DFT results

Formula; Symmetry; System; lab value; Functional; Cell volume per atom [Å^3/atom]
trigonal GeSi5C6; P3m1; -; -; PET-MAD-S 1.6 (machine-learned potential); 10.6
orthorhombic TiAg2BaSe4; I222; (001) biaxial strain, ε = -1%; -; DFT-PBEsol; 25.7
Ti2C; Fd-3m; -; -; DFT (LDA); 12.7
L11 CuPt; R-3m; -; -; EAM (force field); 12.8
trigonal Mo3Nb2HfN6; P3m1; [1-100] axis strained uniaxially by +1.5%; -; DFT-r2SCAN; 10.6
rhombohedral Al2TeSe; R3m; -; -; PBE+D3(BJ); 27.4
wurtzite cadmium(II) selenide; P6_3mc; -; volume = 28.05 Å³/atom (diffraction); revPBE+D3; 28.0
trigonal Sn2SSe2Te; P3m1; 2 GPa; -; DFT (LDA); 24.1
tetragonal LiNaI6O16; P-4; 5 GPa; -; PET-OMat-S (machine-learned potential); 13.8
tetragonal Co6WTa; P4/mmm; (001) biaxial strain, ε = -3.6%; -; EAM (force field); 12.1
rhombohedral ScTe2Sb3Se; R3m; (10-10) biaxial strain, ε = -1%; -; PET-OMat-S (machine-learned potential); 29.0
hexagonal Zr3P2S3; P-62m; -; -; DFT-PBEsol; 19.2
trigonal Zn2CdMgS4; P3m1; -; -; DFT-PBE; 22.4
TiVMoN3; P3m1; at 1.5 GPa; -; PET-OMAD-S (machine-learned potential); 9.1
tetragonal TiZrHf2Se8; I-42m; -; -; SevenNet-l3i5+D3(BJ) (machine-learned potential); 23.1
B2 MgLi; -; -; -; DFT-PBE; 20.2
hexagonal Sn5GaMn6Zr; P-6m2; -; -; DFT-PBE; 16.9
rhombohedral Fe2BiAlO6; R3; -; -; DFT-PBE; 11.3
hexagonal CuAgIn2; P-6m2; -; -; DFT-PBEsol; 18.7
Nb2TiN3; P2/m; -; -; PW91; 10.5
CrSb; P63/mmc; at 10 GPa; CrSb (P63/mmc) at ambient pressure: volume = 19.88 Å³/atom (diffraction); DFT-PBEsol; 17.7
monoclinic MoW2Ge2Si4; Cm; [010] axis strained uniaxially by -1.5%; -; DFT-PBEsol; 13.7
hexagonal caesium magnesium chloride; P6_3/mmc; [0001] axis strained uniaxially by -0.75%; -; PET-MAD-S 1.6 (machine-learned potential); 28.4
Bi2Sb2Se3Te3; Cm; -2% uniaxial strain along [010]; -; PBE+D3(BJ); 29.7